PBEsol+DMFT run on Sc₃VCo₄ [P4/mmm] finished: largest long-lived d-shell local moment in the paramagnetic state = 0.393 μ_B, largest equal-time local magnetic moment of any d shell = 1.903 μ_B, QP mass enhancement = 1.554
PBEsol run on CuAl2-type Mo₂B, biaxially strained by +3% in the (100) plane, cell otherwise fixed finished: electronic DOS in a window of about ±0.2 eV centered on the Fermi energy = 0.718 states/eV per atom, E_strained − E_unstrained = 44.42 meV per atom, average of the two in-plane principal stresses (tension taken as positive) = 18.61 GPa
PBEsol run on SrMoF₆ [Fm3̄m] finished: lowest optical phonon frequency at Γ (imaginary shown as negative) = 24.81 cm-1
r2SCAN run on FeCo₃Au₃ [Cm], uniaxial [100] strain of -1.5% finished: V/N = 14 Å³/atom
optPBE-vdW run on FeCoNi₁₄ [Amm2] finished: calculated band-gap energy = 0.0 eV
LDA (VWN) run on Zr₂Mo₂CN₃ [Imm2] finished: electronic DOS in a window of about ±0.2 eV centered on the Fermi energy = 0.457 states/eV per atom
PET-OMat-S (machine-learned potential) run on Mn₅Co₆Ge [Immm], uniaxial [001] strain of -1% finished: V/N = 12 Å³/atom
r2SCAN run on In₂PbZnCl₆ [R3̄] finished: formation energy = -1.2 eV/atom
TPSS run on Mg₂AsP₇ [P1], uniaxial [001] strain of -2% finished: calculated smallest valence-to-conduction band gap at the same k-point = 0.627 eV
AM05 run on SrAu₃Ga₂ [P6/mmm] finished: formation energy = -0.5 eV/atom
r2SCAN run on SnTe [P6₃/mmc], starting from the NiAs-type structure finished: V/N = 33 Å³/atom [expt.: SnTe (Fm-3m): volume 31.45 Å³/atom (diffraction)]
mBJ run on Ni2In-type SrF₂, at 12 GPa finished: 50th-percentile optical transition energy = 19.16 eV
r2SCAN run on MnFePdNi₅ [Amm2] finished: net spin moment = 1.4 μB per atom
SevenNet-l3i5 (machine-learned potential) run on Y₂Pt₃Pd₃ [Pmmm] finished: K_0 = 147 GPa
r2SCAN+rVV10 run on FePdB₂ [Imma] (remark: doubtful: it includes the strain energy of another functional's geometry) finished: formation energy = 0.0 eV/atom
r2SCAN+D3(BJ) run on NbV₂Sb [Ama2] finished: V/N = 16 Å³/atom
r2SCAN run on CuHf [Pm3̄m] finished: electronic DOS in a window of about ±0.2 eV centered on the Fermi energy = 1.532 states/eV per atom, average Fermi velocity = 2.507 10⁵ m/s
WC run on Ru₃Ni [Pmm2] finished: electronic DOS in a window of about ±0.2 eV centered on the Fermi energy = 1.024 states/eV per atom, average Fermi velocity = 3.494 10⁵ m/s
PET-OMAD-S (machine-learned potential) run on Hf₅Pd [Cmmm], uniaxial [100] strain of +0.5% finished: V/N = 20 Å³/atom
r2SCAN+SOC run on Ti₂Co₃NiSiGe₃ [P1], uniaxial [100] strain of -2% finished: electronic DOS in a window of about ±0.2 eV centered on the Fermi energy = 0.671 states/eV per atom
MACE-MPA-0 (machine-learned potential) run on SmAg₂Ge₂ [I4/mmm], (001) in-plane biaxial strain of +1% finished: V/N = 21 Å³/atom
BEEF-vdW run on Hf₄Mn [Ibam], (001) in-plane biaxial strain of -0.5% finished: electronic DOS in a window of about ±0.2 eV centered on the Fermi energy = 1.116 states/eV per atom, spin polarization ratio near the Fermi energy = -10.10 %, largest local magnetic moment (spin contribution) = 0.758 μ_B
HSEsol run on hexagonal WC [P6̄m2], (112̄0) in-plane biaxial strain of -0.75% finished: V/N = 10 Å³/atom [expt.: unstrained WC (P-6m2): volume 10.32 Å³/atom (diffraction)]
r2SCAN+SOC run on Ta₃Ru₂CN₄ [P3m1] finished: V/N = 11 Å³/atom
r2SCAN run on Ca₂TaO₄ [I4/mmm], at the lattice parameters of Sr₂TaO₄ finished: mean nearest-neighbour (NN) spacing = 2.129 Å, mean Ca-site bond distance (CN = 9) = 2.756 Å
r2SCAN run on TiRu₂MoN₄ [P3̄m1], at 6 GPa finished: electronic DOS in a window of about ±0.2 eV centered on the Fermi energy = 0.784 states/eV per atom
r2SCAN run on Rb₂SI₄ [I4/mmm] finished: polycrystalline shear modulus in the Voigt-Reuss-Hill approximation = 5.10 GPa, E_Hill = 12.83 GPa, c11 = 17.68 GPa, c12 = 4.25 GPa, c13 = 5.26 GPa
GW (G0W0@HSE06) run on Li₂BaPH [Cmcm] finished: calculated band-gap energy = 2.4 eV
r2SCAN run on InGaAl₅Sb₇ [R3m] finished: m_h* (harmonic average over directions) = 0.214 m₀, polycrystalline shear modulus in the Voigt-Reuss-Hill approximation = 30.99 GPa, E_Hill = 77.90 GPa, c11 = 99.84 GPa, c12 = 32.77 GPa
PBEsol run on Ta₇Fe [Im3̄m] (remark: without LO-TO splitting) finished: ω_max(Γ) = 189 cm-1
HSE06 run on Cs₂InBr₅ [P4/mmm], at the lattice parameters of Cs₂InCl₅ finished: m_e* = 0.44 m₀
RS-DDH run on LiBiO₃ [R3c], at the lattice parameters of LiNbO₃ finished: calculated band-gap energy = 2.2 eV [expt.: unstrained LiBiO3 (Pccn): optical gap 1.8 eV (diffuse reflectance)]